First-principles data

rock salt GaN with Mg on 16.7% of the cation sites and Ti on 16.7% of the cation sites, stress-free, one quasi-random Ga32Mg8Ti8N48 cell / r2SCAN+rVV10 (remark: not checked against measurements) / lattice parameter a: 4.235 Å
polar orthorhombic (Pca21) Hf0.5Zr0.5O2, (111) film at -2% biaxial strain, one quasi-random Hf16Zr16O64 cell / DFT (PBEsol) (remark: not checked against measurements) / lattice parameter a: 5.194 Å / unit-cell parameter b: 5.001 Å / c-axis lattice constant: 5.025 Å
perovskite SrTiO3, (111) film at 0% biaxial strain, space group P-1, pseudocubic axes a ≤ b ≤ c / DFT-LDA (remark: not checked against measurements) / lattice parameter a: 3.847 Å / b lattice parameter: 3.848 Å / c lattice parameter: 3.867 Å / V/f.u.: 57.26 Å³ / mean metal–anion–metal bridging angle between octahedra: 171.3 degrees / max. cell-angle deviation from 90°: 0.2 degrees
perovskite LaScO3, (110) film at 0% biaxial strain, space group P-1, pseudocubic axes a ≤ b / r2SCAN+rVV10 (remark: not checked against measurements) / lattice parameter a: 4.036 Å / b lattice parameter: 4.044 Å / c lattice parameter: 4.041 Å / V/f.u.: 65.97 Å³ / mean metal–anion–metal bridging angle between octahedra: 148.8 degrees / max. cell-angle deviation from 90°: 0.5 degrees
layered hexagonal Al0.75Sc0.25N with Si donors on 12.5% of the cation sublattice and compensating metal-site vacancies on 4.17% of it, flat layers imposed, stress-free, one quasi-random Al28Sc12Si6N48 cell / r2SCAN meta-GGA (remark: not checked against measurements) / lattice parameter a: 3.381 Å / c-axis lattice constant: 4.265 Å
anatase TiO2:Sc,Ta (1 Sc and 1 Ta at Ti sites, 8-formula-unit cell), lowest arrangement found, stress-free, space group P-42m, the ideal anatase cell's axes a ≤ b / DFT-LDA (remark: not checked against measurements) / lattice parameter a: 3.778 Å / b lattice parameter: 3.778 Å / c lattice parameter: 9.645 Å / V/f.u.: 34.41 Å³
rutile TiO2 with 2 Al for Ti and 1 O vacancy in 8 formula units, lowest arrangement found, (110) film at -1% biaxial strain, space group Cm, the ideal rutile cell's axes a ≤ b / DFT-LDA (remark: not checked against measurements) / lattice parameter a: 4.498 Å / b lattice parameter: 4.498 Å / c lattice parameter: 2.898 Å / V/f.u.: 29.29 Å³ / max. cell-angle deviation from 90°: 2.7 degrees
lithium rhodium hydride (Li4RhH5) in #139 / r2SCAN meta-GGA / lattice parameter a: 6.497 Å / c lattice constant: 3.914 Å
TiO2 in the rutile structure with Ti partially replaced by Sc and Mo (2 and 1, respectively, in 8 formula units), lowest arrangement found, stress-free, space group Imm2, the ideal rutile cell's axes a ≤ b / DFT (PBEsol) (remark: not checked against measurements) / lattice parameter a: 4.673 Å / b lattice parameter: 4.673 Å / c lattice parameter: 3.030 Å / V/f.u.: 33.05 Å³ / max. cell-angle deviation from 90°: 2.7 degrees
layered hexagonal (held flat) GaN with Sb on 8.33% of the cation sites, stress-free, one quasi-random Ga44Sb4N48 cell / DFT (PBEsol) (remark: not checked against measurements) / lattice parameter a: 3.373 Å / c-axis lattice constant: 4.744 Å
polar o-ZrO2 co-doped on the cation sublattice with Y (3.12%) and Nb (3.12%), stress-free, one quasi-random Zr30YNbO64 cell / r2SCAN+rVV10 (remark: not checked against measurements) / lattice parameter a: 5.274 Å / unit-cell parameter b: 5.065 Å / c-axis lattice constant: 5.087 Å
Cu3Au-type Zr3In / DFT (PBEsol) / lattice parameter a: 4.410 Å; vs expt.: a = 4.46 Å (diffraction)
lutetium-doped Al0.83Sc0.17N, rocksalt phase, doping level 8.33% of cation sites, stress-free, one quasi-random Al36Sc8Lu4N48 cell / DFT-LDA (remark: not checked against measurements) / lattice parameter a: 4.166 Å
wurtzite AlN with Sr on 25% of the cation sites and Zr on 25% of the cation sites, stress-free, one quasi-random Al24Sr12Zr12N48 cell / HSE06 hybrid DFT (remark: not checked against measurements) / lattice parameter a: 3.468 Å / c-axis lattice constant: 5.262 Å
polar o-ZrO2 co-doped on the cation sublattice with Gd (6.25%) and Ta (6.25%), stress-free, one quasi-random Zr28Gd2Ta2O64 cell / r2SCAN+rVV10 (remark: not checked against measurements) / lattice parameter a: 5.279 Å / unit-cell parameter b: 5.075 Å / c-axis lattice constant: 5.096 Å
layered hexagonal (held flat) Al0.67Sc0.33N with Gd on 8.33% of the cation sites, stress-free, one quasi-random Al28Sc16Gd4N48 cell / DFT (PBEsol) (remark: not checked against measurements) / lattice parameter a: 3.494 Å / c-axis lattice constant: 4.378 Å